Computed values

We ran MACE-MPA-0 (machine-learned potential) on PdIrTi2Si4 [Pm] ((001) in-plane biaxial strain of +3%) and found that its volume is 14 Å³/atom.
We ran rSCAN on Si7C6Ge [R3m] and found that its density of states within about 0.4 eV of the Fermi level is 0.119 states/eV per atom.
We ran Stillinger-Weber (force field) on ZnHgCd2Se4 [Cm] ((001) in-plane biaxial strain of +2%) and found that its energy relative to the unstrained cell is 6.243 meV/atom and its mean in-plane stress, positive in tension is 1.876 GPa.
When RbScTi2O6 [I-42m] (at 2.5 GPa) is calculated with DFT-PBEsol, the volume is 11 Å³/atom.
When Ga2SeS [P-6m2] is calculated with DFT-r2SCAN (remark: doubtful: it includes the strain energy of another functional's geometry), the energy of formation is -0.7 eV/atom.
We ran r²SCAN+D4 on Al5P3As2 [R3m] and found that its hole mass (harmonic mean over directions) is 0.332 m_e.
When PbGaFe2Pr [I4mm] is calculated with SevenNet-l3i5 (machine-learned potential) (remark: not the ground state), the energy of formation is 0.0 eV/atom.
When tetragonal perovskite RuSrO3 [I4/mcm] (under biaxial strain of +1.5% in the (110) plane, other dimensions fixed) is calculated with DFT-r2SCAN (remark: doubtful), the energy relative to the unstrained cell is 7.093 meV/atom.
We ran DFT-PBEsol on NiAs-type PdTe and found that its lowest optical phonon at the zone centre (negative if imaginary) is 75.74 cm⁻¹.
We ran r²SCAN+D3(BJ) on tetragonal MgF2 ((001) in-plane biaxial strain of -3.6%) and found that its calculated band gap is 8.4 eV. Experiment gives unstrained MgF2 (P42/mnm) a band gap of 12.4 eV (reflectance).
When NaLiClI [R3m] is calculated with DFT (LDA), the volume is 23 Å³/atom.
We ran DFT-r2SCAN on a freestanding sheet of ZrHf2S2Se4 (uniaxially strained in-plane by +2.25%, normal to a shortest lattice vector) and found that its hole mass (harmonic mean over directions) is 0.226 m_e, its energy relative to the unstrained cell is 4.559 meV/atom and its uniaxial stress, positive in tension is 1.573 N/m.
We ran PBEsol+U on HfGeO4 [P-4m2] (remark: doubtful) and found that its hole mass (harmonic mean over directions) is 1.542 m_e.
We ran DFT-PBE on CuAgCl2 [R-3m] (external pressure of 12 GPa) and found that its volume is 16 Å³/atom.
We ran DFT-PBE on wurtzite InAs [P63mc] (remark: without LO-TO splitting) and found that its top optical phonon is 203 cm-1. When InAs (P63mc) is measured, the highest zone-centre phonon is 217.2 cm⁻¹ (nanostructure, 78 K, Raman scattering).
We ran SevenNet-l3i5 (machine-learned potential) on eta-Fe2C (under biaxial strain of +3% in the (100) plane, other dimensions fixed) and found that its energy relative to the unstrained cell is 17.47 meV/atom and its mean in-plane stress, positive in tension is 9.845 GPa.